AM05 gives SiC in R-3m (-1.6% uniaxial strain along [11-20]) an average volume per atom of 10.9 Å^3/atom. Measurements on unstrained SiC (R3m) find a volume of 10.35 Å³/atom (diffraction).
PBE+D3(BJ) predicts that Sb8 Te9 in R-3m has an average volume per atom of 31.3 Å^3/atom. Experiment gives Sb8 Te9 (R-3m) a volume of 31.85 Å³/atom (293 K, diffraction).
PBEsol+D3(BJ) gives Bi1 N2 P1 Sr6 in Fm-3m an average volume per atom of 25.5 Å^3/atom.
PBE predicts that α-Ti ((0001) biaxial strain, ε = -0.5%) has an average volume per atom of 17.2 Å^3/atom. As measured, unstrained Ti (P63/mmc) has a volume of 17.66 Å³/atom (diffraction).
revTPSS predicts that Pt1 Si1 in P6_3/mmc has an average volume per atom of 15.6 Å^3/atom. When Pt1 Si1 (Pnma) is measured, the volume is 14.79 Å³/atom (diffraction).
CHGNet 0.3.0 (machine-learned potential) gives B2 Si1 Ti3 in P6_3/mmc an average volume per atom of 13.1 Å^3/atom.
EAM (force field) gives Mo2 W5 in Fmmm (+3.6% uniaxial strain parallel to [010]) an average volume per atom of 16.1 Å^3/atom.
PBEsol gives Pb2ZrTiO6 in P4mm (-1% uniaxial strain along [110]) an average volume per atom of 13.5 Å^3/atom.